crystal & symmetry & system & theory & remark & result & observed \\
\hline
orthorhombic intermetallic TaNb$_2$Pt$_3$Al$_6$ & Cmmm, #65 & - & MS2 & - & DOS within ~0.4 eV of E$_F$ 0.441 states/eV per atom & - \\
Y2ScN2 & Cm & - & BLYP & - & DOS within ~0.4 eV of E$_F$ 0.446 states/eV per atom & - \\
rhombohedral aluminum & R$\bar{3}$m, #166 & - & PBEsol & - & DOS within ~0.4 eV of E$_F$ 0.250 states/eV per atom & - \\
monoclinic indium chromium nickel oxide In$_3$CrNi$_2$O$_6$ & C2/m, #12 & - & r2SCAN & - & DOS within ~0.4 eV of E$_F$ 0.363 states/eV per atom; near-E$_F$ spin polarization 92.15 %; maximum phonon frequency at Γ (simulation cell) 551.7 cm-1; max. atomic spin moment m$_s$ 2.297 μ_B; mixing enthalpy with respect to R$\bar{3}$m InCrO$_2$ and R$\bar{3}$m InNiO$_2$ -8.572 meV per atom & - \\
monoclinic Y$_6$C$_3$Se$_2$S & C2/m, #12 & under an applied pressure of 1.5 GPa & vdW-DF3-opt1 & - & DOS within ~0.4 eV of E$_F$ 0.149 states/eV per atom & - \\
Rh2CuAl9 & P-3m1 & - & r2SCAN-L & - & DOS within ~0.4 eV of E$_F$ 0.430 states/eV per atom & - \\
orthorhombic intermetallic Ta$_6$Ni$_3$Pt & Amm2, #38 & - & r2SCAN & - & DOS within ~0.4 eV of E$_F$ 0.749 states/eV per atom; maximum phonon frequency at Γ (simulation cell) 211.8 cm-1; mixing enthalpy with respect to I4/mmm Ta$_3$Ni$_2$ and I4/mmm Ta$_3$Pt$_2$ 0.952 meV per atom & - \\
orthorhombic Sr$_4$Pd$_4$SbAs$_3$ & Imm2, #44 & - & optB88-vdW & doubtful & DOS within ~0.4 eV of E$_F$ 0.676 states/eV per atom & - \\
tetragonal intermetallic Sr$_2$EuCaMg$_2$ & I4/mmm, #139 & - & r2SCAN & not the ground state & DOS within ~0.4 eV of E$_F$ 1.539 states/eV per atom; near-E$_F$ spin polarization 39.01 %; max. atomic spin moment m$_s$ 7.107 μ_B & - \\
monoclinic intermetallic Ag$_{10}$InSn & C2/m, #12 & ε$_{biax}$ = +3% in the (001) plane, all other strains zero & LDA & - & DOS within ~0.4 eV of E$_F$ 0.281 states/eV per atom & - \\
CrAu4 & C2/m & - & PBEsol+SOC & - & DOS within ~0.4 eV of E$_F$ 0.493 states/eV per atom; max. atomic spin moment m$_s$ 3.417 μ_B; magnitude of the largest atomic orbital magnetic moment 0.027 μ_B & CrAu4 (Au4X structure, I4/m): ordered moment 3.2 μB (for Cr, literature magnetic measurement) \\
tetragonal nickel tantalum oxide NiTaO$_4$ & I$\bar{4}$m2, #119 & - & r2SCAN & doubtful: a missing or small moment may come from starting with too little spin, or none & DOS within ~0.4 eV of E$_F$ 0.251 states/eV per atom; maximum phonon frequency at Γ (simulation cell) 898.5 cm-1 & - \\